First-principles data

Formula; Symmetry; System; Functional; Remark; Magnetization M [Bohr magnetons per atom]; experimental value
Fe4IrCoSi2; P-4m2; -; DFT (LDA); -; 1.15; -
BaRhSO6; P312; +0.75% shear, axes [0001] and [11-20]; DFT-r2SCAN; -; 0.11; -
BaSrTiRuO6; F-43m; +4.5% [111] uniaxial strain, lateral dimensions fixed; DFT-PBEsol; -; 0.20; -
Mn2C; I4/mcm; keeping the Mn2B lattice; DFT-PBEsol; -; 0.32; -
NiSeO4; Cmcm; -; optPBE-vdW; not the ground state; 0.33; -
VFeAs2; Pmc21; -; optB86b-vdW; -; 0.44; -
CoNiCu; P3m1; at 12 GPa; rSCAN; -; 0.80; -
Fe2Ni12GaGe; I4/mmm; -; DFT-PBEsol; -; 0.69; -
Ti2CoAl5; P4/mmm; at 4.5 GPa; DFT (LDA); doubtful: the smearing may have much effect on the result; 0.00; -
CrCo; Pm-3m; keeping the CrAl lattice; r2SCAN-L; -; 0.72; -
PdPt4Ni3; I4/mmm; -; WC; -; 0.47; -
Fe3GaC2; P63/mmc; -; AM05; -; 0.38; -
CrCoPt2; P4/mmm; (001) plane strained biaxially by +3%; MGGAC; -; 1.36; -
Co2PtAl3; P3m1; -; DFT-PBEsol; -; 0.53; -
V2Ir5Mn; Amm2; -; DFT-PBEsol; -; 0.19; -
MnB4; Immm; +1.5% biaxial strain parallel to (001), zero out-of-plane strain; OFR2; -; 0.12; -
CoNi2Pb; P4/mmm; -; DFT-PBEsol; -; 0.29; -
MnFe3Co3; Fmm2; +2.4% uniaxial strain along [010], other dimensions held; DFT-HSE06; -; 2.64; -
CeBiTe; P4/nmm; (100) plane strained biaxially by -4.5%; HSEsol; -; 0.34; -
Sr2MnReO6; Fm-3m; -; BEEF-vdW; doubtful; 0.29; Sr2MnReO6 (double perovskite, P21/c): saturation moment per atom 0.28 μB (4.2 K, at 5 T)
La2Fe2O3S2; I4/mmm; +2.4% uniaxial strain along [110], other dimensions held; DFT-PBEsol; -; 0.87; -
CsCl-type UAs; -; -; HSE03; -; 1.47; -
Heusler MnNi2Sb; -; -; DFT-r2SCAN; -; 1.07; saturation moment per atom 0.8175 μB (low-temperature magnetization)
Mn2Rh3Ge; P-3m1; at 6 GPa; DFT-HSE06; -; 1.58; -
MnCu2Pt2Pd4; Imm2; -; DFT (LDA); -; 0.47; -
MnCo; Pm-3m; +4.5% uniaxial deformation along [001]; DFT (LDA); -; 1.94; -
Co5PdAl6; Cmmm; +1% uniaxial deformation along [010]; DFT-PBEsol; -; 0.10; -
MnCo2Ni9; P4/mmm; -; DFT-HSE06; -; 1.26; -
IrMn3Ag2; Pm; (001) plane strained biaxially by -1%; DFT-PBEsol; -; 0.55; -
BaEuAg2Cu2Ge4; C222; -1% uniaxial deformation along [001]; DFT-r2SCAN; -; 0.68; -
Mg2Co2Sn; P4/mbm; -; TASK; -; 0.50; -
MnCdAl2; I4/mmm; keeping the MnGaAl2 lattice; HSE12s; -; 0.97; -